At the mBEEF level, Y3Ag2Ga (P4/mmm) shows a volume of 23.7 Å³ per atom.

At the revTPSS level, Mg5In (P-62m) shows a volume of 22.4 Å³ per atom.

According to PBEsol, MgCd3SeTe3 (P3m1) has a volume of 32.4 Å³ per atom.

According to r2SCAN+D3(BJ), CdPSeO2 (C2/m) has a volume of 18.3 Å³ per atom.

According to LDA, Ca2AuZn3 (R-3m) has a volume of 18.5 Å³ per atom.

At the PET-MAD-S 1.6 (machine-learned potential) level, TiWAl (P63/mmc) shows a volume of 15.6 Å³ per atom.

According to HSE06, TiHfGaAl (Pmmm) has a volume of 17.2 Å³ per atom.

At the PBEsol level, MnRh4 (I4/m) (remark: not the ground state) shows a volume of 13.3 Å³ per atom.

According to GFN1-xTB (tight binding), Ga2PAs (P3m1) (under biaxial strain of -1% in the (0001) plane) has a volume of 22.8 Å³ per atom.

At the PBEsol level, Zr2GaP (Cmcm) shows a volume of 18.4 Å³ per atom.

At the PBEsol level, BaMgAsF (P4/nmm) shows a volume of 22.5 Å³ per atom.

According to non-SCC DFTB (tight binding), alpha-cristobalite SiO2 (under biaxial strain of +1% in the (100) plane) has a volume of 13.8 Å³ per atom. As measured, unstrained SiO2 (P41212) has a volume of 14.40 Å³/atom (338 K, diffraction).

According to r2SCAN+SOC, Ti2NP (R3m) has a volume of 12.1 Å³ per atom.

According to r2SCAN, Ta3C2 (P4/mbm) has a volume of 12.0 Å³ per atom.

At the PET-OMat-S (machine-learned potential) level, InAl3Sb4 (Cm) shows a volume of 31.7 Å³ per atom.

At the PBEsol level, HfAuGa (F-43m) (under biaxial strain of +2% in the (001) plane) shows a volume of 20.2 Å³ per atom.